Computed values

tetragonal F4Pd in I41md, no. 109; MN12-SX; theoretical band gap Eg: 3.80 eV
tetradymite-type Bi2Te2Se in R-3m, -3% uniaxial strain along [1-100]; evGW@r²SCAN; theoretical band gap Eg: 0.76 eV [lab value: unstrained Bi2Te2Se (kawazulite, rhombohedral tetradymite-type, R-3m): band gap 0.3 eV (single crystal, 295 K, infrared reflectance with Kramers-Kronig analysis)]
monoclinic CaGe2O5, (001) biaxial strain, ε∥ = +2%, ε⊥ = 0; PBEsol+D3(BJ); theoretical band gap Eg: 2.32 eV
orthorhombic Ca3GeO in Imma, no. 74; CAM-B3LYP; theoretical band gap Eg: 2.96 eV [lab value: band gap 0.8 eV (powder, diffuse reflectance)]
hexagonal OSr in P63/mmc, no. 194, keeping the BaO lattice; DD-PBE0; theoretical band gap Eg: 4.34 eV [lab value: unstrained OSr (Fm-3m): band gap 5.8 eV]
trigonal PtSe6SnTi in P3m1, no. 156, (0001) plane strained biaxially by +2.4%; r²SCAN+D3(BJ); theoretical band gap Eg: 0.00 eV
trigonal HgSeSn in P3m1, no. 156; DFT-HSE06; theoretical band gap Eg: 0.36 eV
rhombohedral Pb3S4Sn in R-3m, no. 166; GW (G₀W₀@r²SCAN); theoretical band gap Eg: 0.55 eV
RhNiCd2 in P4/mmm; DFT-HSE06; theoretical band gap Eg: 0.00 eV
tetragonal AgCuGeHgSe4 in I-4, no. 82, (100) plane strained biaxially by -0.5%; DFT (LDA); theoretical band gap Eg: 0.00 eV
tetragonal AlB4N5 in I-4, no. 82, under 8 GPa; rSCAN; theoretical band gap Eg: 4.57 eV
monoclinic Ca5O6Sr in C2/m, no. 12; DFT-PBEsol; theoretical band gap Eg: 3.46 eV